r2SCAN run on C7Si6Sn [R3m, no. 160], -1% biaxial strain parallel to (11-20) finished: calculated electronic band gap = 0.84 eV
GW (G0W0 from PBEsol) run on antifluorite Li2Te [Fm-3m, no. 225], under 2 GPa pressure finished: calculated electronic band gap = 3.46 eV
LDA run on ordered Sc0.5Ga0.5N [P3m1, no. 156] finished: calculated electronic band gap = 2.03 eV
HSE06@PBE run on LiInBr2I2 [P2/m] finished: calculated electronic band gap = 2.23 eV
HSE06@PBE run on InTe [C2/m], -1.5% biaxial strain in the (001) plane (remark: doubtful: the step to a band edge, which was taken from another method's bands, may not hold here) finished: calculated electronic band gap = 0.51 eV; vs lab value: unstrained InTe (tetragonal TlSe-type, I4/mcm): band gap = 0.4 eV (77 K, scanning tunnelling spectroscopy)
revPBE run on CdCuF3 [P2/m, no. 10] finished: calculated electronic band gap = 0.92 eV
LDA run on FeNa3O4 [Pmn21, no. 31], +0.8% biaxial strain parallel to (001) (remark: doubtful: the gap is so narrow that the bands may be crossed or inverted) finished: calculated electronic band gap = 0.07 eV
r2SCAN run on PtSe2, sheet, +1.2% biaxial strain in its plane finished: calculated electronic band gap = 1.57 eV
GW (G0W0 from PBE) run on ordered Hf0.5Zr0.5S2 [P2/m, no. 10], under +4.5% shear between [010] and [100] finished: calculated electronic band gap = 1.50 eV
LDA run on ordered Mg0.75Zn0.25Se [P4/mmm, no. 123] finished: calculated electronic band gap = 0.21 eV
HSE06 run on Na2Cu2TeO6 [C2/m] finished: calculated electronic band gap = 3.83 eV
LDA run on TiSi3C4 [P3m1], -4.5% uniaxial strain along [11-20] finished: calculated electronic band gap = 0.77 eV
revPBE run on CdGeSi2O7 [C2], on the lattice of CdSnSi2O7 finished: calculated electronic band gap = 1.50 eV
r2SCAN run on PtAgCu3 [R3m], +2.4% biaxial strain in the (11-20) plane finished: calculated electronic band gap = 0.00 eV
HSE06 run on ordered Ge0.5Sn0.5O [Imma, no. 74] finished: calculated electronic band gap = 1.41 eV
PBE run on ordered CoGe0.25Si0.75 [R3, no. 146], -0.75% biaxial strain parallel to (0001) finished: calculated electronic band gap = 0.00 eV
HSE06@PBE run on As2BIn7P6 [Pm, no. 6] finished: calculated electronic band gap = 0.86 eV
LDA run on GeBiSbTe4 [I-4m2] finished: calculated electronic band gap = 0.00 eV; vs lab value: GeBiSbTe4 (trigonal, R-3m): band gap = 0.2 eV
PBE run on CoFeGeV [F-43m, no. 216] finished: calculated electronic band gap = 0.00 eV
HSE06 run on TeZn [F-43m, no. 216], ε_biax = +2% in the (111) plane, all other strains zero finished: calculated electronic band gap = 1.55 eV; vs lab value: unstrained TeZn (F-43m): band gap = 2.26 eV (298 K)
r2SCAN run on ordered Sn0.5Ge2.5N4 [Pm, no. 6] finished: calculated electronic band gap = 2.02 eV
GLLB-SC run on Cs2HgS2 [Pbam, no. 55], +2.4% biaxial strain parallel to (010) finished: calculated electronic band gap = 4.53 eV
PW91 run on ordered Sc0.6Al0.2Ga0.2N [Imm2, no. 44], +0.75% biaxial strain parallel to (010) finished: calculated electronic band gap = 0.83 eV
r²SCAN+D3(BJ) run on ReS4Se4W3 [P3m1, no. 156], -1% biaxial strain parallel to (0001) finished: calculated electronic band gap = 0.00 eV